| crystal | space group | case | observed | functional | remark | result |
|---|---|---|---|---|---|---|
| NbCu2 | Immm | - | - | r²SCAN | - | lowest optical phonon at the zone centre (negative if imaginary) 124.0 cm⁻¹ |
| HfSe₂Te₂V | Cm | - | - | r2SCAN+D3(BJ) | - | net magnetic moment 0.2 μB/atom |
| rhodium aluminum silicide (Rh₂Al₂Si) | P3̄m1 | - | - | mBEEF | - | density of states within about 0.2 eV of the Fermi level 0.374 states/eV per atom |
| barium calcium mercury phosphide (BaCaHgP₂) | Cmc2₁ | - | - | B1WC | - | computed band gap 1.2 eV |
| C₁₆H₈F₆O₆S₂ | P1̄ | pressurized to 1 GPa | C16H8F6O6S2 (P-1) at ambient pressure: volume = 11.34 Å³/atom (100 K, diffraction) | r2SCAN+D3(BJ) | - | volume 10 Å³/atom |
| ScSbGa2O6 | R3 | - | - | GGA-PBEsol | - | volume 11 Å³/atom |
| CdPb₃SSe₃ | Immm | Imm2 atomic arrangement with 42% mixed pairs | - | rMGGAC | - | onset of strong absorption (10 per μm) 2.051 eV; reflectance at 589 nm 40.03 %; refractive index at 589 nm 4.363; extinction coefficient at 589 nm 0.584; refractive index at 193 nm 1.046; extinction coefficient at 193 nm 1.581 |
| Fe-Co-Ni compound FeCoNi₆ | Cmcm | ε_biax = -0.5% in the (010) plane | - | r²SCAN | - | density of states within about 0.4 eV of the Fermi level 0.853 states/eV per atom; spin polarisation near the Fermi level -69.24 %; largest spin moment on one atom 3.185 μB; energy relative to the unstrained cell 0.461 meV/atom; mean in-plane stress, positive in tension -1.469 GPa |
| Fe-Pt-Ni compound Fe₂Pt₃Ni₇ | C2/m | - | - | r²SCAN | - | lattice constant a 8.939 Å; lattice constant b 5.156 Å; lattice constant c 6.316 Å; density 12.64 g/cm³; mean distance to the nearest neighbour 2.565 Å; β of the conventional cell 90.16 ° |
| mercuric oxide | P6₃mc | - | HgO (montroydite, orthorhombic, Pnma): refractive index = 2.5 (at 589 nm, single value) | r²SCAN | - | reflectance at 589 nm 21.48 %; refractive index at 589 nm 2.304; extinction coefficient at 589 nm 0.906; refractive index at 193 nm 1.839; extinction coefficient at 193 nm 0.574 |
| Ru-Ag-Ni-Al compound Ru₂AgNiAl₄ | P4mm | - | - | LDA (VWN) | - | density of states within about 0.2 eV of the Fermi level 0.493 states/eV per atom |
| yttrium cobalt aluminum silicide (Y₃CoAl₃Si₂) | P6̄2m | - | - | HSE | - | lowest optical phonon at the zone centre (negative if imaginary) 141.1 cm⁻¹ |
| Sr-Ag-Au-Bi compound Sr₄AgAu₂Bi | R3̄m | - | - | HSE | - | formation energy -0.7 eV/atom |
| cubic strontium hafnate | - | Pm-3m starting model | band gap = 6.1 eV (cubic perovskite) | WC | - | computed band gap 3.7 eV |
| Al4Se3S2 | C2/m | on the lattice of In4Se3S2 | - | DFT-LDA | - | density of states within about 0.2 eV of the Fermi level 0.288 states/eV per atom |
| VCuSn2 | P4/mmm | - | - | HSE | not the ground state; doubtful: it includes the strain energy of another functional's geometry | formation energy 0.2 eV/atom |
| hexagonal Mn₃Sn | - | pressurized to 2 GPa | Mn3Sn (hexagonal, AB-stacked breathing kagome, P63/mmc) at ambient pressure: ordered moment = 3 μB (for Mn, neutron diffraction) | PBEsol+SOC | - | density of states within about 0.2 eV of the Fermi level 0.809 states/eV per atom; largest spin moment on one atom 3.136 μB; largest orbital moment on one atom, in size 0.010 μB |
| PbS | Amm2 | - | PbS (NaCl type, Fm-3m): band gap = 0.42 eV (300 K, direct) | r2SCAN-L | - | computed band gap 0.3 eV |
| hafnium tungsten oxide (HfWO₄) | I4₁md | - | - | SevenNet-0 (machine-learned potential) | - | lowest optical phonon at the zone centre (negative if imaginary) -100.2 cm⁻¹ |
| CaSn2Te3 | P-3m1 | - | - | GGA-PBEsol | - | elastic constant C13 34.75 GPa; elastic constant C33 67.55 GPa; elastic constant C44 41.81 GPa; Poisson's ratio (Hill average) 0.254; longitudinal speed of sound in a polycrystal 3.708 km/s; transverse speed of sound in a polycrystal 2.130 km/s |
| silver cadmium tin telluride (Ag₂CdSnTe₄) | I4̄2m | under uniaxial strain of -1% in the [001] direction | - | rVV10 | - | computed band gap 0.0 eV |
| Bi₂ILaO₄ | P4/mmm | - | - | BEEF-vdW | - | bulk modulus 58 GPa |
| La2PdAl | P4/mmm | - | - | r²SCAN | doubtful: it relaxed to a cell whose proportions differ from the given one's by over 8%; without LO-TO splitting | highest zone-center phonon frequency 235 cm-1 |
| Na-Sn-Bi compound NaSnBi | P6₃mc | - | - | PBEsol+SOC | doubtful: it includes the strain energy of another functional's geometry | formation energy -0.1 eV/atom |